## NaOH in P21/m
PBE+D3(BJ) results
remark: doubtful
c-axis lattice parameter: 5.268 Å

## rhombohedral ScNbC2 in R-3m, no. 166, biaxially strained by -2% in the (11-20) plane
GGA-PBEsol results
c-axis lattice parameter: 15.47 Å
density: 6.025 g/cm^3
average distance from each atom to its closest neighbor: 2.194 Å
shortest Sc–X distance (X in the first shell): 2.247 Å
distance from scandium to the furthest atom in its first coordination sphere: 2.284 Å
lattice strain perpendicular to the (11-20) planes: 1.127 %

## MgCdZnO3 in P-3m1, +2% biaxial strain in the (11-20) plane
GGA-PBEsol results
c-axis lattice parameter: 15.71 Å
density: 6.343 g/cm^3
average distance from each atom to its closest neighbor: 2.168 Å
shortest Zn–X distance (X in the first shell): 2.136 Å
distance from zinc to the furthest atom in its first coordination sphere: 2.258 Å
lattice strain perpendicular to the (11-20) planes: -1.646 %

## rhombohedral metallic silver in R-3m, no. 166, ε_[1-100] = -3%, uniaxial
r²SCAN results
c-axis lattice parameter: 21.56 Å
density: 10.40 g/cm^3
average distance from each atom to its closest neighbor: 2.842 Å
shortest Ag–X distance (X in the first shell): 2.842 Å
distance from silver to the furthest atom in its first coordination sphere: 2.964 Å
average Poisson strain: 1.252 %
observed: unstrained Ag (Fm-3m): density 10.49 g/cm³ (>99% pure)

## hexagonal zirconium(III) nitride in P6_3/mmc, no. 194, biaxially strained by +2.25% in the (10-10) plane
GGA-PBE results
c-axis lattice parameter: 5.619 Å
density: 6.971 g/cm^3
average distance from each atom to its closest neighbor: 2.292 Å
shortest N–X distance (X in the first shell): 2.292 Å
distance from nitrogen to the furthest atom in its first coordination sphere: 2.343 Å
lattice strain perpendicular to the (10-10) planes: -1.213 %
observed: unstrained ZrN (Fm-3m): density 7.35 g/cm³ (theoretical full density)

## hexagonal InAlS3 in P6_3/mmc, no. 194, ε_[11-20] = +1%, uniaxial
GGA-PBEsol results
c-axis lattice parameter: 15.19 Å
density: 3.863 g/cm^3
average distance from each atom to its closest neighbor: 2.413 Å
shortest S–X distance (X in the first shell): 2.272 Å
distance from sulfur to the furthest atom in its first coordination sphere: 2.657 Å
average Poisson strain: -0.384 %

## Li3N in P6/mmm, +1.5% biaxial strain in the (10-10) plane
GGA-PBEsol results
c-axis lattice parameter: 3.907 Å
density: 1.298 g/cm^3
average distance from each atom to its closest neighbor: 2.011 Å
shortest N–X distance (X in the first shell): 1.954 Å
distance from nitrogen to the furthest atom in its first coordination sphere: 2.109 Å
lattice strain perpendicular to the (10-10) planes: -0.390 %
observed: unstrained Li3N (hexagonal, P6/mmm): density 1.27 g/cm³ (298 K); unstrained Li3N (α, P6/mmm): a = 3.648, c = 3.875 Å

## anatase TiO2 in I41/amd, -1.6% biaxial strain in the (100) plane
r²SCAN results
c-axis lattice parameter: 9.437 Å
density: 3.934 g/cm^3
average distance from each atom to its closest neighbor: 1.921 Å
shortest O–X distance (X in the first shell): 1.907 Å
distance from oxygen to the furthest atom in its first coordination sphere: 2.003 Å
lattice strain perpendicular to the (100) planes: 1.288 %
observed: unstrained TiO2 (anatase, I41/amd): a = 3.78, c = 9.52 Å, density 3.9 g/cm³ (specific gravity)

## Ag4SbAs in P4mm, -1.5% uniaxial strain along [100]
GGA-PBE results
c-axis lattice parameter: 6.794 Å
density: 8.538 g/cm^3
average distance from each atom to its closest neighbor: 2.780 Å
shortest Sb–X distance (X in the first shell): 2.756 Å
distance from antimony to the furthest atom in its first coordination sphere: 3.000 Å
average Poisson strain: 0.618 %

## orthorhombic Pb3ZrTi2O9 in Pmm2, no. 25
r²SCAN results
remark: doubtful
c-axis lattice parameter: 4.321 Å
shortest O–X distance (X in the first shell): 1.761 Å

## trigonal In2Al4As4BiP in P3m1, no. 156, 6 GPa
r²SCAN results
remark: doubtful: the k-mesh, or the interpolation on it, may be too coarse
c-axis lattice parameter: 20.17 Å

## tetragonal VTaC2 in I4_1/amd, no. 141, ε_[100] = +2%, uniaxial
GGA-PBEsol results
c-axis lattice parameter: 8.552 Å
density: 10.49 g/cm^3
average distance from each atom to its closest neighbor: 2.111 Å
shortest Ta–X distance (X in the first shell): 2.153 Å
distance from tantalum to the furthest atom in its first coordination sphere: 2.202 Å
average Poisson strain: -0.298 %

## lonsdaleite (C) in P63/mmc, -1.5% biaxial strain in the (10-10) plane
GGA-PBE results
c-axis lattice parameter: 4.117 Å
density: 3.596 g/cm^3
average distance from each atom to its closest neighbor: 1.526 Å
shortest C–X distance (X in the first shell): 1.526 Å
distance from carbon to the furthest atom in its first coordination sphere: 1.542 Å
lattice strain perpendicular to the (10-10) planes: 0.144 %
observed: unstrained C (P63/mmc): a = 2.49, c = 4.144 Å (diffraction); unstrained C (phase not stated): density 2.26 g/cm³ (293 K)

## tetragonal InAgTe2 in P-42_1m, no. 113, biaxially strained by +1.5% in the (100) plane
r²SCAN results
c-axis lattice parameter: 4.441 Å
density: 6.743 g/cm^3
average distance from each atom to its closest neighbor: 2.871 Å
shortest In–X distance (X in the first shell): 2.969 Å
distance from indium to the furthest atom in its first coordination sphere: 3.137 Å
lattice strain perpendicular to the (100) planes: -1.727 %
observed: unstrained InAgTe2 (chalcopyrite, I-42d): density 6.12 g/cm³ (X-ray)

## rhombohedral HfSSe in R3m, no. 160, ε_[1-100] = +2%, uniaxial
GGA-PBE results
c-axis lattice parameter: 18.26 Å
density: 6.397 g/cm^3
average distance from each atom to its closest neighbor: 2.601 Å
shortest Hf–X distance (X in the first shell): 2.551 Å
distance from hafnium to the furthest atom in its first coordination sphere: 2.715 Å
average Poisson strain: -0.411 %

## hexagonal Li7Mg in P-6m2, no. 187, biaxially strained by +0.8% in the (0001) plane
GGA-PBEsol results
remark: doubtful: the k-mesh, or the interpolation on it, may be too coarse
c-axis lattice parameter: 5.014 Å
density: 0.743 g/cm^3
average distance from each atom to its closest neighbor: 3.052 Å
shortest Li–X distance (X in the first shell): 3.043 Å
distance from lithium to the furthest atom in its first coordination sphere: 3.080 Å
lattice strain perpendicular to the (0001) planes: -0.348 %

## SiO2 in P6322, -1.5% biaxial strain in the (11-20) plane
GGA-PBE results
c-axis lattice parameter: 8.499 Å
observed: unstrained SiO2 (LHP tridymite, P6322): a = 5.05, c = 8.26 Å (high-temperature phase, listed with 400 C)

## rhombohedral ZrMoN2 in R-3m, no. 166, ε_[1-100] = +4.5%, uniaxial
GGA-PBE results
c-axis lattice parameter: 14.79 Å
density: 7.978 g/cm^3
average distance from each atom to its closest neighbor: 2.224 Å
shortest Zr–X distance (X in the first shell): 2.237 Å
distance from zirconium to the furthest atom in its first coordination sphere: 2.280 Å
average Poisson strain: -1.737 %

## rhombohedral Y2Sc2InN5 in R3m, no. 160, biaxially strained by -1.5% in the (11-20) plane
GGA-PBE results
c-axis lattice parameter: 39.87 Å
density: 5.862 g/cm^3
average distance from each atom to its closest neighbor: 2.306 Å
shortest Sc–X distance (X in the first shell): 2.250 Å
distance from scandium to the furthest atom in its first coordination sphere: 2.334 Å
lattice strain perpendicular to the (11-20) planes: 0.871 %

## rhombohedral Al3Ni2 in R-3m, no. 166, biaxially strained by +1% in the (11-20) plane
GGA-PBEsol results
c-axis lattice parameter: 31.01 Å
density: 4.882 g/cm^3
average distance from each atom to its closest neighbor: 2.478 Å
shortest Al–X distance (X in the first shell): 2.418 Å
distance from aluminum to the furthest atom in its first coordination sphere: 2.874 Å
lattice strain perpendicular to the (11-20) planes: -0.898 %
observed: unstrained Al3Ni2 (P-3m1): density 4.9 g/cm³

## tetragonal Fe4SeTe3 in P4mm, no. 99, ε_[100] = -3%, uniaxial
PBE+D3(BJ) results
c-axis lattice parameter: 12.33 Å
density: 7.308 g/cm^3
average distance from each atom to its closest neighbor: 2.483 Å
shortest Fe–X distance (X in the first shell): 2.377 Å
distance from iron to the furthest atom in its first coordination sphere: 2.581 Å
average Poisson strain: 1.237 %

## NaLiTa2O6 in R3, +1.5% uniaxial strain along [1-100]
GGA-PBEsol results
c-axis lattice parameter: 13.68 Å
density: 7.084 g/cm^3
average distance from each atom to its closest neighbor: 1.994 Å
shortest O–X distance (X in the first shell): 1.926 Å
distance from oxygen to the furthest atom in its first coordination sphere: 2.312 Å
average Poisson strain: -0.286 %

## Mo4FeCoB4 in P4/m, -1% biaxial strain in the (110) plane
GGA-PBE results
c-axis lattice parameter: 3.151 Å
density: 8.742 g/cm^3
average distance from each atom to its closest neighbor: 2.112 Å
shortest Co–X distance (X in the first shell): 2.271 Å
distance from cobalt to the furthest atom in its first coordination sphere: 2.299 Å
lattice strain perpendicular to the (110) planes: 0.743 %

## trigonal trimagnesium diantimonide, biaxially strained by -1% in the (10-10) plane
GGA-PBEsol results
c-axis lattice parameter: 7.113 Å
density: 4.116 g/cm^3
average distance from each atom to its closest neighbor: 2.865 Å
shortest Sb–X distance (X in the first shell): 2.819 Å
distance from antimony to the furthest atom in its first coordination sphere: 3.107 Å
lattice strain perpendicular to the (10-10) planes: 0.879 %
observed: unstrained Mg3Sb2 (P-3m1): density 3.99 g/cm³; unstrained Mg3Sb2 (trigonal A-type La2O3 structure, P-3m1): a = 4.573, c = 7.229 Å (298 K)

## rhombohedral barium metatitanate in R3m, no. 160, biaxially strained by +0.8% in the (10-10) plane
GGA-PBE results
c-axis lattice parameter: 7.154 Å
density: 5.666 g/cm^3
average distance from each atom to its closest neighbor: 2.054 Å
shortest O–X distance (X in the first shell): 1.856 Å
distance from oxygen to the furthest atom in its first coordination sphere: 1.899 Å
lattice strain perpendicular to the (10-10) planes: -0.639 %
observed: unstrained BaTiO3 (P4mm): density 5.9 g/cm³; unstrained BaTiO3 (R3m): a = 5.656, c = 6.953 Å (diffraction)

## hexagonal Zr6NiTe2 in P-62m, no. 189, biaxially strained by -1.6% in the (10-10) plane
DFT-LDA results
c-axis lattice parameter: 3.577 Å
density: 8.022 g/cm^3
average distance from each atom to its closest neighbor: 2.748 Å
shortest Ni–X distance (X in the first shell): 2.542 Å
distance from nickel to the furthest atom in its first coordination sphere: 2.560 Å
lattice strain perpendicular to the (10-10) planes: 1.322 %

## tetragonal GeSc2Se2Te2 in I-4m2, no. 119, ε_[100] = +1%, uniaxial
GGA-PBEsol results
c-axis lattice parameter: 11.42 Å
density: 5.295 g/cm^3
average distance from each atom to its closest neighbor: 2.770 Å
shortest Ge–X distance (X in the first shell): 2.798 Å
distance from germanium to the furthest atom in its first coordination sphere: 2.902 Å
average Poisson strain: -0.110 %

## trigonal TaMo2N3 in P-3m1, no. 164, biaxially strained by -0.75% in the (10-10) plane
GGA-PBEsol results
c-axis lattice parameter: 16.97 Å
density: 11.51 g/cm^3
average distance from each atom to its closest neighbor: 2.165 Å
shortest Ta–X distance (X in the first shell): 2.182 Å
distance from tantalum to the furthest atom in its first coordination sphere: 2.189 Å
lattice strain perpendicular to the (10-10) planes: 0.652 %

## tetragonal YCu4Al8 in I4/mmm, no. 139, biaxially strained by +1% in the (100) plane
GGA-PBE results
c-axis lattice parameter: 5.195 Å
density: 4.590 g/cm^3
average distance from each atom to its closest neighbor: 2.636 Å
shortest Y–X distance (X in the first shell): 3.041 Å
distance from yttrium to the furthest atom in its first coordination sphere: 3.379 Å
observed: unstrained YCu4Al8 (CeMn4Al8 type, I4/mmm): a = 8.72, c = 5.16 Å

## tetragonal CrTiCN in P4/mmm, no. 123, ε_[100] = -3%, uniaxial
DFT-LDA results
remark: not the ground state
c-axis lattice parameter: 4.062 Å
density: 6.044 g/cm^3
average distance from each atom to its closest neighbor: 2.031 Å
shortest C–X distance (X in the first shell): 2.031 Å
distance from carbon to the furthest atom in its first coordination sphere: 2.064 Å
average Poisson strain: 0.778 %

## tetragonal HgZnSb in P4/nmm, no. 129
r²SCAN results
remark: doubtful
c-axis lattice parameter: 10.40 Å

## ZrSbS2 in Pmm2
GGA-PBE results
remark: doubtful
c-axis lattice parameter: 7.929 Å
mean distance between the antimony site and the 6 closest atoms: 3.247 Å